{"formula": "BiIn2Se4", "sg": "#126", "case": "at 300 K", "xc": "r2SCAN+rVV10", "lattice thermal conductivity [W/(m K)]": 1.8, "isotopically pure lattice thermal conductivity [W/(m K)]": 1.8, "lattice thermal conductivity in 100 nm grains [W/(m K)]": 1.2, "lattice thermal diffusivity [mm²/s]": 1.4, "isochoric heat capacity [MJ/(m³ K)]": 1.34, "heat capacity weighted anharmonic linewidth percent of frequency": 1.9}
{"formula": "barium triselenide", "sg": "#7", "case": "at 300 K", "xc": "r2SCAN+rVV10", "lattice thermal conductivity (a) [W/(m K)]": 0.51, "lattice thermal conductivity (b) [W/(m K)]": 0.47, "lattice thermal conductivity (c) [W/(m K)]": 0.46, "observed": "BaSe3 (P-421m): thermal conductivity = 1.07 W/(m K) (polycrystal, 295 K, total thermal conductivity of a semiconductor)"}
{"formula": "Rb6AlSb3", "sg": "#11", "case": "at 300 K", "xc": "r2SCAN+rVV10", "lattice thermal conductivity (a) [W/(m K)]": 0.34, "lattice thermal conductivity (b) [W/(m K)]": 0.43, "lattice thermal conductivity (c) [W/(m K)]": 0.36}
{"formula": "Sm3GaO6", "sg": "#36", "case": "at 600 K", "xc": "DFT-r2SCAN", "lattice thermal conductivity [W/(m K)]": 2.7, "isotopically pure lattice thermal conductivity [W/(m K)]": 2.7, "lattice thermal conductivity in 100 nm grains [W/(m K)]": 2.1, "lattice thermal diffusivity [mm²/s]": 0.98, "isochoric heat capacity [MJ/(m³ K)]": 2.74, "heat capacity weighted anharmonic linewidth percent of frequency": 4.3}
{"formula": "RbSmSe2", "sg": "#166", "case": "at 300 K", "xc": "r2SCAN+rVV10", "lattice thermal conductivity [W/(m K)]": 3.3, "isotopically pure lattice thermal conductivity [W/(m K)]": 3.4, "lattice thermal conductivity in 100 nm grains [W/(m K)]": 2.5, "lattice thermal diffusivity [mm²/s]": 2.5, "isochoric heat capacity [MJ/(m³ K)]": 1.29, "heat capacity weighted anharmonic linewidth percent of frequency": 1.2}
{"formula": "BaUP2S8", "sg": "#135", "case": "at 300 K", "xc": "r2SCAN+rVV10", "lattice thermal conductivity (a) [W/(m K)]": 1.4, "lattice thermal conductivity (b) [W/(m K)]": 1.4, "lattice thermal conductivity (c) [W/(m K)]": 2.2}
{"formula": "Ba3SiS5", "sg": "#62", "case": "at 600 K", "xc": "r2SCAN+rVV10", "lattice thermal conductivity [W/(m K)]": 0.66, "isotopically pure lattice thermal conductivity [W/(m K)]": 0.66, "lattice thermal conductivity in 100 nm grains [W/(m K)]": 0.58, "lattice thermal diffusivity [mm²/s]": 0.44, "isochoric heat capacity [MJ/(m³ K)]": 1.50, "heat capacity weighted anharmonic linewidth percent of frequency": 6.6}
{"formula": "Cu4PtO5", "sg": "#10", "case": "at 600 K", "xc": "DFT-r2SCAN", "lattice thermal conductivity [W/(m K)]": 14, "isotopically pure lattice thermal conductivity [W/(m K)]": 14, "lattice thermal conductivity in 100 nm grains [W/(m K)]": 9.4, "lattice thermal diffusivity [mm²/s]": 4.0, "isochoric heat capacity [MJ/(m³ K)]": 3.46, "heat capacity weighted anharmonic linewidth percent of frequency": 1.9}
{"formula": "Mg2ScNbO6", "sg": "R3", "case": "at 600 K", "xc": "DFT-r2SCAN", "lattice thermal conductivity (a) [W/(m K)]": 4.4, "lattice thermal conductivity (b) [W/(m K)]": 4.4, "lattice thermal conductivity (c) [W/(m K)]": 4.3}
{"formula": "YCuO3", "sg": "#62", "case": "at 600 K", "xc": "DFT-r2SCAN", "lattice thermal conductivity [W/(m K)]": 4.6, "isotopically pure lattice thermal conductivity [W/(m K)]": 4.7, "lattice thermal conductivity in 100 nm grains [W/(m K)]": 3.8, "lattice thermal diffusivity [mm²/s]": 1.3, "isochoric heat capacity [MJ/(m³ K)]": 3.44, "heat capacity weighted anharmonic linewidth percent of frequency": 2.9}
{"formula": "NiMnO2F2", "sg": "#13", "case": "at 300 K", "xc": "r2SCAN+U", "lattice thermal conductivity (a) [W/(m K)]": 13, "lattice thermal conductivity (b) [W/(m K)]": 14, "lattice thermal conductivity (c) [W/(m K)]": 19}
{"formula": "MgMnO(PO4)", "sg": "#9", "case": "at 300 K", "xc": "r2SCAN+U", "lattice thermal conductivity (a) [W/(m K)]": 3.9, "lattice thermal conductivity (b) [W/(m K)]": 4.1, "lattice thermal conductivity (c) [W/(m K)]": 4.3}